At the HSE06 level, Ga6P2AsSb3 in P3m1 shows a theoretical direct band gap of 0.282 eV.
According to DD-r2SCANH, monoclinic GeF4 (tetrafluorogermane) in C2/c ((010) plane strained biaxially by +1%) has a theoretical direct band gap of 13.19 eV.
At the r2SCAN0 level, tetragonal Li2AlBSe4 in I-4 shows a theoretical direct band gap of 4.372 eV.
According to MS-B86bl, HfZrSiO6 in I4mm has a theoretical direct band gap of 1.540 eV.
At the PBEsol level, monoclinic Ba4SiCl4 in C2/m shows a theoretical direct band gap of 0.254 eV.
According to r2SCANh, orthorhombic ordered Mo0.75W0.25Te2 in Imm2 has a theoretical direct band gap of 1.450 eV.
According to PBEsol, monoclinic Cd2SnSe3S in Cm has a theoretical direct band gap of 1.007 eV.
At the HSE06+D3 level, hexagonal ordered Ga0.5Al0.5Se in P-6m2 ((0001) plane strained biaxially by -1%) shows a theoretical direct band gap of 2.651 eV, a median photon energy of the optical transitions of 6.138 eV, a strain energy of 1.937 meV atom⁻¹ and a mean in-plane normal stress in the tension-positive convention of -1.225 GPa.
According to HSE06, triclinic ZnBiAsO5 in P-1 has a theoretical direct band gap of 4.895 eV.
At the evGW0@r2SCAN level, rhombohedral AsNi2GaO6 in R3 (fixed SbNi2GaO6 cell) shows a theoretical direct band gap of 2.369 eV.
At the evGW0@r2SCAN level, monoclinic Co4AsP3S4 in Cm (remark: doubtful) shows a theoretical direct band gap of 1.322 eV.
At the r2SCAN+D3(BJ) level, C13H10N4O5 in C2 shows a theoretical direct band gap of 2.110 eV.
At the HSE03 level, Be3SeTe2 in Cc shows a theoretical direct band gap of 2.909 eV.
At the HSE06 level, Cu2HgZrS2Te2 in C2 (-2.25% uniaxial strain along [001], other dimensions held) shows a theoretical direct band gap of 1.167 eV, a strain energy of 3.039 meV atom⁻¹ and a σ_uniaxial (tensile > 0) of -1.542 GPa.
According to r²SCAN, tetragonal RbKCdO2 in I4mm (+3% (001) biaxial strain, out-of-plane dimension fixed) has a theoretical direct band gap of 1.966 eV.
According to HSE06, monoclinic Al2Ga6P2Sb5As in Cm has a theoretical direct band gap of 0.562 eV.
At the HSE06+D3(BJ) level, monoclinic Bi4P4Se8TeS3 in Pm shows a theoretical direct band gap of 0.294 eV.
According to HSE06, PoSe2 in R-3m has a theoretical direct band gap of 0.652 eV.
At the r²SCAN level, orthorhombic GaScO3 in Cmcm (fixed GaAlO3 cell) shows a theoretical direct band gap of 3.979 eV.
According to HSE06, K2SCl4Br2 in I4/mmm has a theoretical direct band gap of 2.859 eV and a hole effective mass mh* harmonically averaged over directions of 1.337 m₀.
According to HSE06+D3, trigonal Ga7AlTeSe7 in P3m1 (-1% uniaxial strain parallel to [1-100]) has a theoretical direct band gap of 1.499 eV, a strain energy of 0.364 meV atom⁻¹ and a σ_uniaxial (tensile > 0) of -0.963 GPa.
At the HSE06+D3(BJ) level, orthorhombic GaAlSe3 in Cmc2_1 (+2% uniaxial strain parallel to [001]) shows a theoretical direct band gap of 1.769 eV.
According to r2SCAN+rVV10, C2H8INOGe in P-1 (at 4.5 GPa) has a theoretical direct band gap of 3.660 eV.
At the HSE06+D3 level, trigonal Hf2Sn3S6Se4 in P3m1 (P = 2 GPa) shows a theoretical direct band gap of 1.919 eV and a hole effective mass mh* harmonically averaged over directions of 0.332 m₀.
According to revPBE0, trigonal In5AlSb3As3 in P3m1 has a theoretical direct band gap of 0.745 eV.
At the PBEsol+D3(BJ) level, GeSnO4 in C2 (at 2.5 GPa) shows a theoretical direct band gap of 1.440 eV.
According to WC, chalcopyrite magnesium silicon diphosphide (-0.5% uniaxial strain parallel to [100]) has a theoretical direct band gap of 1.233 eV. Experimentally, unstrained MgSiP2 (chalcopyrite, I-42d) has a band gap of 2.34 eV (UV-vis-NIR transmittance).
According to MS2, a sheet of Cu2BrI has a theoretical direct band gap of 1.850 eV.
According to SCAN+rVV10, tetragonal Ti2SiGeO8 in I-4m2 has a theoretical direct band gap of 3.165 eV.
According to r2SCANh, Al4GeO4 in Cmc21 has a theoretical direct band gap of 3.605 eV and a median photon energy of the optical transitions of 7.089 eV.
At the HSE06 level, monoclinic K4CuAgSbBi in Cm (+1.5% uniaxial strain parallel to [001]) shows a theoretical direct band gap of 1.771 eV.
At the DD-RSH-CAM level, Bi3NbO7 in C2221 (+0.8% biaxial strain in the (010) plane) shows a theoretical direct band gap of 3.569 eV.